Calculated properties

When praseodymium replacing lanthanum in pyrochlore La2Sn2O7 (1 of 8 replaced) is calculated with DFT (PBEsol), the cell spin magnetic moment is 2 μ_B and the highest spin magnetic moment among all atomic sites is 1.853 μ_B.
We ran DFT (r2SCAN) on Na substituting for Zr in monoclinic ZrO2 (P21/c) (1 in 8) and found that its computed maximum bandgap in the neighbourhood of the Fermi energy is 3.201 eV and its computed occupied-unoccupied gap is 0.755 eV. When undoped ZrO2 (P21/c) is measured, the band gap is 5.5 eV.